Within GGA-PBE, Ag<sub>3</sub>Cu<sub>3</sub>AlSn in Pm (under biaxial strain of +2.4% in the (001) plane) is found to have a volume per atom of 16 Å^3/atom.

GdCu<sub>3</sub>In<sub>3</sub> in Pmmn was studied in PBE+U, where its volume per atom equals 20 Å^3/atom.

AgCrS<sub>2</sub> in R3m was studied in GGA-PBE, where its volume per atom equals 18 Å^3/atom. Experiment gives it a volume of 18.11 Å³/atom (diffraction).

Within GGA-PBE, Ga<sub>5</sub>AlSb<sub>6</sub> in P3m1 (under 3 GPa pressure) is found to have a volume per atom of 28 Å^3/atom.

Within MACE-MPA-0 (machine-learned potential), Ga<sub>3</sub>PAsSb in Cm is found to have a volume per atom of 24 Å^3/atom.

ordered Sn<sub>0.25</sub>Si<sub>0.75</sub> in P3m1 was studied in GGA-PBE, where its volume per atom equals 24 Å^3/atom.

BiFeO<sub>3</sub> in R3c was studied in SevenNet-l3i5 (machine-learned potential), where its volume per atom equals 13 Å^3/atom. Experiment gives BiFeO3 (R3c) a volume of 12.36 Å³/atom (296 K, diffraction).

Within GGA-PBEsol, MgZn<sub>5</sub>Se<sub>6</sub> in Pmm2 is found to have a volume per atom of 23 Å^3/atom.

Within GFN1-xTB (tight binding), Si<sub>3</sub>C in P-4m2 is found to have a volume per atom of 16 Å^3/atom.

Ba2BiNbO6 in P4/mmm was studied in GGA-PBE, where its volume per atom equals 16 Å^3/atom.

Nb<sub>3</sub>AsP<sub>2</sub> in Cm was studied in GGA-PBEsol, where its volume per atom equals 16 Å^3/atom.

Within MACE-MPA-0 (machine-learned potential), WO<sub>3</sub> in P-42<sub>1</sub>m (+0.5% axial strain in the [110] direction) is found to have a volume per atom of 14 Å^3/atom. In experiments on unstrained WO3 (P21/c), the volume is 13.22 Å³/atom (diffraction).

AuO2 in Cmcm (-1.5% biaxial strain in the (001) plane) was studied in LDA (remark: doubtful: it relaxed to a cell whose proportions differ from the given one's by over 8%), where its volume per atom equals 11 Å^3/atom.

Within PBE+U, Li<sub>2</sub>CaVF<sub>8</sub> in I-4 is found to have a volume per atom of 11 Å^3/atom.

TiMoCo in Ima2 (under biaxial strain of -1.2% in the (100) plane) was studied in r²SCAN+rVV10, where its volume per atom equals 14 Å^3/atom.

CuGaSe<sub>2</sub> in P6<sub>3</sub>/mmc was studied in GGA-PBEsol, where its volume per atom equals 22 Å^3/atom. Measurements on CuGaSe2 (I-42d) find a volume of 21.76 Å³/atom (293 K, diffraction).

Li2PdAl in F-43m was studied in GGA-PBE, where its volume per atom equals 14 Å^3/atom. In experiments on it, the volume is 13.72 Å³/atom (diffraction).

CuSnO<sub>2</sub> in P4mm (under biaxial strain of +3% in the (001) plane) was studied in rev-vdW-DF2, where its volume per atom equals 15 Å^3/atom.

In2S3 in Cc was studied in MACE-MPA-0+D3(BJ) (machine-learned potential), where its volume per atom equals 25 Å^3/atom. Experimentally, In2S3 (R-3c) has a volume of 21.83 Å³/atom (diffraction).

Within GGA-PBEsol, AlSc4InN6 in C2/m is found to have a volume per atom of 11 Å^3/atom.

HfMoN<sub>2</sub> in P-6m2 (under biaxial strain of -1.2% in the (11-20) plane) was studied in PET-OMat-S (machine-learned potential), where its volume per atom equals 11 Å^3/atom.

ordered Zr<sub>0.25</sub>Ti<sub>0.75</sub>O<sub>2</sub> in P-4m2 was studied in GFN1-xTB (tight binding), where its volume per atom equals 11 Å^3/atom.

Cs<sub>2</sub>SnF<sub>6</sub> in P-3m1 was studied in CHGNet 0.3.0 (machine-learned potential), where its volume per atom equals 21 Å^3/atom.

Within SevenNet-0 (machine-learned potential), Zn3SeTe2 in I-4m2 is found to have a volume per atom of 28 Å^3/atom.

CoAl in Imma was studied in GGA-PBE, where its volume per atom equals 12 Å^3/atom.

TiSiP<sub>2</sub>I<sub>2</sub> in Pm (under 1 GPa pressure) was studied in r²SCAN+D3(BJ), where its volume per atom equals 25 Å^3/atom.

cubic BaSnO<sub>3</sub> in Pm-3m was studied in GGA-PBE, where its volume per atom equals 15 Å^3/atom. Experimentally, it has a volume of 13.87 Å³/atom (diffraction).

Within SevenNet-l3i5 (machine-learned potential), Sr2ZrTiO6 in Pmm2 is found to have a volume per atom of 14 Å^3/atom.

Within r²SCAN, ZrTi4N5 in Immm (+2% biaxial strain in the (001) plane) is found to have a volume per atom of 10 Å^3/atom.

Mg<sub>4</sub>S<sub>2</sub>SeTe in P3m1 (under biaxial strain of -1.5% in the (0001) plane) was studied in PET-OMat-S (machine-learned potential), where its volume per atom equals 26 Å^3/atom.

Within PET-OMat-S (machine-learned potential), Ta2InC in P63/mmc is found to have a volume per atom of 16 Å^3/atom.

cubic SrSnO3 in Pm-3m (at 4 GPa) was studied in vdW-DF, where its volume per atom equals 14 Å^3/atom. When SrSnO3 (Pnma) at ambient pressure is measured, the volume is 13.13 Å³/atom (diffraction).